AuCu3-type YPt3 was studied in r²SCAN, where its formation energy equals -1.07 eV/atom. As measured, YPt3 (Pm-3m) has a formation enthalpy of -348 kJ/mol (give or take 0.021, by direct synthesis calorimetry).
GdNi (No. 63) was studied in PBE (remark: in its own antiferromagnetic order), where its magnetic moment equals 0.00 μB/atom. Experiment gives GdNi (Cmcm) a saturation moment per atom of 3.7 μB (bulk magnetization).
K2Ca(CO3)2 (No. 166) was studied in r²SCAN, where its cohesive energy equals 5.45 eV per atom.
Within rev-vdW-DF2, Reuss's bound, as under hydrostatic pressure, rhombohedral BiFeO3 (No. 161) is found to have a bulk modulus of 105 GPa. In experiments on it, the bulk modulus is 100 GPa (powder, synchrotron XRD in a diamond anvil cell at room temperature).
Within revTPSS, omeiite (OsAs2) is found to have a computed least direct gap of 0.95 eV.
tetragonal Mo5Si3 (No. 140) (on the r2SCAN structure) was studied in RPA, where its cohesive energy equals 6.00 eV per atom.
pyrochlore Y2Ti2O7 (No. 227) (on the r2SCAN structure) was studied in r2SCANh, where its computed band gap equals 4.17 eV.
Within rev-vdW-DF2, Ti4O7 (P-1) is found to have a formation energy of -3.17 eV/atom. In the lab, it shows a formation enthalpy of -3404.5 kJ/mol (single crystal, 298.15 K, 3rd law equilibria).
GdN (No. 225) was studied in PBE, where its lattice constant a equals 4.984 Å. Experiment gives it a = 4.99 Å (NaCl type).
Within SCAN, 1T-TiTe2 is found to have a lattice constant a of 3.768 Å and a lattice constant c of 6.867 Å. Experiment gives it a = 3.763, c = 6.529 Å.
Cs2AgBiBr6 (Fm-3m) was studied in revTPSS (remark: without LO-TO splitting), where its highest zone-center phonon equals 168 cm-1. Experiment gives it a highest zone-centre phonon of 177.3 cm⁻¹ (single crystal, multi-wavelength Raman spectroscopy).
Within PBE+D3, Li2SO4·H2O (P21) is found to have a computed least direct gap of 5.87 eV.
Within LC-ωPBE, columbite CaNb2O6 (on the r2SCAN structure) is found to have a computed least direct gap of 11.03 eV.
Within vdW-DF-cx, alpha-SnO (No. 129) is found to have a volume of 17.2 Å³/atom. When it is measured, the volume is 18.13 Å³/atom (296 K, diffraction).
SrMgSnSe4 (No. 43) (on the r2SCAN+rVV10 structure) was studied in CAM-B3LYP, where its computed least direct gap equals 5.43 eV.
Within RPBE, Nd3Ga3Ge2O10S3 (No. 190) is found to have a formation energy of -1.97 eV/atom.